First-principles data

crystal  symmetry  system  method  remark  result  lab value
Pd3V  No. 194  -  DFT-PBEsol  -  density of states within about 0.2 eV of the Fermi level 0.834 states/eV per atom; spin polarisation near the Fermi level 52.29 %; shear modulus (Hill average) 76.34 GPa; Young's modulus (Hill average) 204.8 GPa; elastic constant C11 343.2 GPa; elastic constant C12 155.5 GPa  Pd3V (I4/mmm): shear modulus 75.5 GPa (ultrasonic sound velocities at 10 MHz)
β-O  -  (0001)-plane biaxial strain: +2%, cell clamped out of plane  r2SCAN+D3(BJ)  -  net magnetic moment 1.0 μB/atom  -
PbCd3Te4  R3m  -  PET-OMAD-S (machine-learned potential)  -  formation energy -0.3 eV/atom  -
IrCo5  No. 123  -1% isotropic strain within the (001) plane  MACE-MPA-0 (machine-learned potential)  -  volume 12 Å³/atom  -
3R-TaS2  R3m  -  r2SCAN+rVV10  -  calculated band gap 0.0 eV  -
In2Ga2PSb3  R-3m  -  DFT (LDA)  -  volume 23 Å³/atom  -
Al4Ni2TaTi  No. 25  -  DFT-PBEsol  without LO-TO splitting  highest zone-center phonon frequency 378 cm-1  -
normal spinel Al2MgO4  -  -0.5% isotropic strain within the (110) plane  DFT-PBEsol  -  calculated band gap 5.2 eV  -
ZrHf3S5Te3  No. 156  +0.8% isotropic strain within the (0001) plane  rev-vdW-DF2  -  volume 25 Å³/atom  -
NiZr2S4  No. 8  -4.5% axial strain in the [010] direction  BEEF-vdW  -  calculated band gap 0.0 eV  -
Pb2LaBiO6  C2/m  -  SOGGA  -  formation energy -1.6 eV/atom  -
Ca4N2HCl  No. 166  -  DFT (r2SCAN)  -  calculated smallest direct gap 2.549 eV  -
Al4In3P4As3  No. 160  under 3 GPa  hybrid DFT (HSE06)  -  change in volume -3.663 %  -
Cd3Zn2Se4Te  Imm2  -  hybrid DFT (HSE06)  -  calculated band gap 1.3 eV  -
Co4NiAl3  P4mm  -  DFT-PBEsol  -  density of states within about 0.2 eV of the Fermi level 0.586 states/eV per atom; spin polarisation near the Fermi level -25.66 %; largest spin moment on one atom 1.757 μB  -
CuK4RbSb2  No. 166  -  hybrid DFT (HSE06)  -  calculated smallest direct gap 1.631 eV; shear modulus (Hill average) 5.28 GPa; Young's modulus (Hill average) 14.51 GPa; elastic constant C33 39.97 GPa; elastic constant C44 1.29 GPa; Poisson's ratio (Hill average) 0.374  -